Calculated properties

We ran optB86b-vdW on zincochromite (ZnCr2O4) and found that its formation energy is -2.02 eV/atom. As measured, ZnCr2O4 (Fd-3m) has a formation enthalpy of -1548.1 kJ/mol, or -2.2921 eV/atom (298 K).

We ran BEEF-vdW on tetragonal NdB4 (space group P4/mbm, tetragonal) and found that its volume is 10.8 Å³/atom. In experiments on NdB4 (P4/mbm), the volume is 10.56 Å³/atom (diffraction).

When GaAs is calculated with MS2, the elastic constant C33 is 114 GPa, the elastic constant C44 is 60.6 GPa and the elastic constant C66 is 60.6 GPa. Experiment gives GaAs (F-43m) a C44 of 59.4 GPa (zinc blende).

We ran rev-vdW-DF2 on LiFePO4 (space group Pnma) and found that its lattice constant a is 10.286 Å, its lattice constant b is 6.002 Å and its lattice constant c is 4.693 Å. When it is measured, a = 10.33, b = 6.006, c = 4.69 Å (olivine, single crystal, 300 K, Pnma setting, powder XRD, on the paper's own axes).

When monoclinic SrGa2O4 (space group P21/c, monoclinic) is calculated with DFT (PBE), the electronic permittivity is 3.41.

We ran an optimally tuned hybrid with spin-orbit coupling on triclinic Ba6Al4(B6O13)(B6O14)(BO3)2 (space group P-1, triclinic) (geometry optimized with r2SCAN) and found that its theoretical band gap is 8.09 eV.

We ran BEEF-vdW on cubic SrF2 and found that its longitudinal speed of sound is 4.92 km/s, its transverse speed of sound is 2.72 km/s and its Debye temperature is 348 K. When it is measured, the longitudinal speed of sound is 5.249 km/s (fluorite, 298 K, Hill average of single-crystal constants, ultrasonic pulse), the transverse speed of sound is 2.856 km/s (fluorite, 295 K, Hill average of single-crystal constants, ultrasonic pulse) and the Debye temperature is 380 K.

When cubic Mg2Si is calculated with r²SCAN-L, the volume is 20.7 Å³/atom. When it is measured, the volume is 21.34 Å³/atom (diffraction).